Calculated properties

At the HSE06@PBE level, KBiO2 in #15 shows a computed smallest direct gap of 2.888 eV.
At the DFT-LDA level, Ga4TeSe2S in P3m1 shows a computed smallest direct gap of 0.529 eV.
According to HSE06@PBE, ordered Sn0.5Si0.5O2 in #14 (+2% uniaxial strain along [100], other dimensions held) has a computed smallest direct gap of 3.718 eV.
Experimentally, Si3N4 (c (cubic), Fd-3m) at ambient pressure has a band gap of 4.8 eV. According to GFN1-xTB (tight binding), willemite-II Si3N4 in #220 (at 10 GPa) has a computed smallest direct gap of 5.019 eV.
At the r²SCAN level, NaBaZrBiO6 in #216 shows a computed smallest direct gap of 2.256 eV.
According to GGA-PBEsol, a 2D sheet of ordered InSe0.5S0.5 has a computed smallest direct gap of 1.840 eV.
At the HSEsol level, skutterudite IrP3 shows a computed smallest direct gap of 1.070 eV.
According to r2SCAN+D3(BJ), AlB2N2P in #187 has a computed smallest direct gap of 0.280 eV.
According to PBE+D3, LaHO2 in #11 (-3% biaxial strain in the (001) plane) has a computed smallest direct gap of 4.360 eV.
When CaTiO3 (orthorhombic perovskite, Pnma) is measured, the smallest direct gap is 3.5 eV (Gamma-Gamma, approximate). According to WC, tetragonal CaTiO3 in #140 has a computed smallest direct gap of 2.288 eV.
According to GGA-PBEsol, ordered AlP0.5Sb0.5 in #160 (at 8 GPa) (remark: doubtful: the gap is so narrow that the bands may be crossed or inverted) has a computed smallest direct gap of 0.583 eV.
At the HSE06@PBE level, AlB3N4 in #6 shows a computed smallest direct gap of 4.972 eV.
At the PBE0@PBE level, ordered Ge2.5Si0.5N4 in #82 (+1.2% biaxial strain in the (001) plane) shows a computed smallest direct gap of 4.390 eV.
At the GGA-PBEsol level, LaYAl2O6 in #155 (+0.5% biaxial strain in the (0001) plane) shows a computed smallest direct gap of 4.550 eV.
According to HSE06@PBE, InGa7P5As3 in #8 has a computed smallest direct gap of 1.562 eV.
Measurements on La4Ti3O12 (R-3) find a band gap of 3.95 eV (powder, diffuse reflectance onset). According to TPSS, La4Ti3O12 in #148 has a computed smallest direct gap of 3.078 eV.
According to HSE06@PBE, a 2D sheet of HfZrSiGeTe8 (+1% uniaxial strain along a shortest lattice vector) has a computed smallest direct gap of 1.394 eV.
At the HSE06@PBE level, HfZrGe2O8 in #82 (+1.6% biaxial strain in the (001) plane, other dimensions held) shows a computed smallest direct gap of 5.610 eV.
According to r2SCAN0+D4, CaSe2 in I4/mmm has a computed smallest direct gap of 2.087 eV.
At the GGA-PBE level, AuLi5Cl6 in #146 shows a computed smallest direct gap of 2.665 eV.
According to r2SCANh, Cd2Zn2S3Se in R3m has a computed smallest direct gap of 1.524 eV.
According to GLLB-SC, Pb2ZrTiO6 in #99 (+1% uniaxial strain along [110], other dimensions held) has a computed smallest direct gap of 4.590 eV.
Experiment gives Si (diamond structure, Fd-3m) at ambient pressure a smallest direct gap of 3.35 eV (at Gamma point). According to GW (G₀W₀@PBE), diamond cubic Si in #227 (at 1.5 GPa) has a computed smallest direct gap of 3.195 eV.
According to HSE06@PBE, In4AlBN6 in #156 (at 12 GPa) has a computed smallest direct gap of 1.200 eV.